First-principles data

According to PBE, Cr2YRbO6 [#123] (spins alternating (001) planes) has an average volume per atom of 11.2 Å3/atom.
According to PBE, AlY2ScN4 [#99] has a ρ of 4.974 g/cc, a mean distance to the closest neighbouring atom of 2.132 angstrom, a lattice parameter a of 3.342 angstrom, a cell parameter along the c axis of 9.136 angstrom and a mean distance between the yttrium site and the 6 closest atoms of 2.394 angstrom.
According to PBE, AgZr2 [#139] has a lowest ω_opt(Γ) (< 0 if imaginary) of 113.3 1/cm.
According to SevenNet-0 (machine-learned potential), SnNi2 [#194] has an average volume per atom of 14.1 Å3/atom.
As measured, unstrained SnMnCu2S4 (I-42m) has a saturation moment per atom of 0.5875 μB (in a saturating field, 1.4 K, vibrating-sample magnetometry). At the PBEsol level, stannite SnMnCu2S4 (+1.5% biaxial strain in the (001) plane, other dimensions held) shows a net magnetic moment μ of 0.60 μB per atom.
In experiments on ScYO3 (perovskite, Pnma), the density is 4.931 g/cm³ (from unit-cell volume). At the PBE level, ScYO3 [P3m1] shows a ρ of 4.794 g/cc, a mean distance to the closest neighbouring atom of 2.172 angstrom, a lattice parameter a of 3.543 angstrom, a cell parameter along the c axis of 5.795 angstrom and a mean distance between the scandium site and the 7 closest atoms of 2.298 angstrom.
At the MACE-MPA-0 (machine-learned potential) level, NiVSi [#216] (on the lattice of TaNiSi) shows a polycrystalline longitudinal sound velocity of 5.743 km/s, a S-wave velocity of the polycrystalline material of 3.225 km/s and a Debye temperature from elastic constants of 434.1 K.
At the r2SCAN level, a sheet of Mn2SbPSe6 (remark: not the ground state; doubtful) shows a work function Φ of 4.72 eV.
According to PET-OMAD-S (machine-learned potential), NbTaS2Se2 [#156] (remark: doubtful: it includes the strain energy of another functional's geometry) has an E_form of -0.99 eV per atom.
At the PET-OMat-S (machine-learned potential) level, ordered Ge0.5Si0.5O2 [#65] (-2% uniaxial strain along [001]) shows an E_strained − E_unstrained of 5.356 meV atom⁻¹ and a σ (uniaxial, tension positive) of -9.813 GPa.
At the r2SCAN level, Mo4Ta2CN5 [#156] shows an E_form of -0.61 eV per atom.
According to PBE, NiMn4Dy2Si4 [#12] has an average volume per atom of 15.4 Å3/atom.
At the PBE level, NiHfSi4 [#166] shows a DOS within ~0.2 eV of EF of 0.342 states/eV per atom.
As measured, unstrained PtBaP (P213) has a band gap of 0 eV (a metal, no gap). According to r2SCAN, PtBaP [#198] (+3% uniaxial strain along [111]) has a calculated band gap of 0.00 eV.
In the lab, Al2Cu (I4/mcm) shows a volume of 14.96 Å³/atom (diffraction). According to RPBE, Al2Cu [P4/mmm] has an average volume per atom of 16.8 Å3/atom.
According to r2SCAN+D4, Al2SeS [P-6m2] has a calculated band gap of 1.61 eV.
At the PBEsol level, Ru2CoCu [Pmmm] (remark: doubtful) shows a distance from Co to its farthest first-shell neighbor of 2.567 angstrom.
At the revPBE level, a sheet of V2O5 (+0.75% biaxial strain in its plane) shows an E_vac − E_CBM of 6.87 eV.
According to PBEsol, GaBiS3 [#161] (remark: without LO-TO splitting) has a maximum zone-center phonon frequency (no LO-TO splitting) of 315 1/cm.
According to rSCAN, Ge3N4 [#220] (at 15 GPa) (remark: doubtful) has a hole effective mass (harmonic mean over directions) of 1.442 m_0.
According to PBE, VZr2CN2 [I4mm] (remark: doubtful) has an E_form of -1.15 eV per atom.
According to PBEsol, ordered Sn0.5Ge0.5O2 [#119] (+2.4% uniaxial strain along [001], other dimensions held) has a calculated band gap of 0.67 eV.
According to PBEsol, L21 AlFeCo2 (remark: doubtful) has a DOS within ~0.2 eV of EF of 0.285 states/eV per atom and a spin polarization near the Fermi level of 50.74 %.
According to PBEsol, w-BN (-1.5% uniaxial strain along [11-20]) has an average transverse strain of 0.146 %.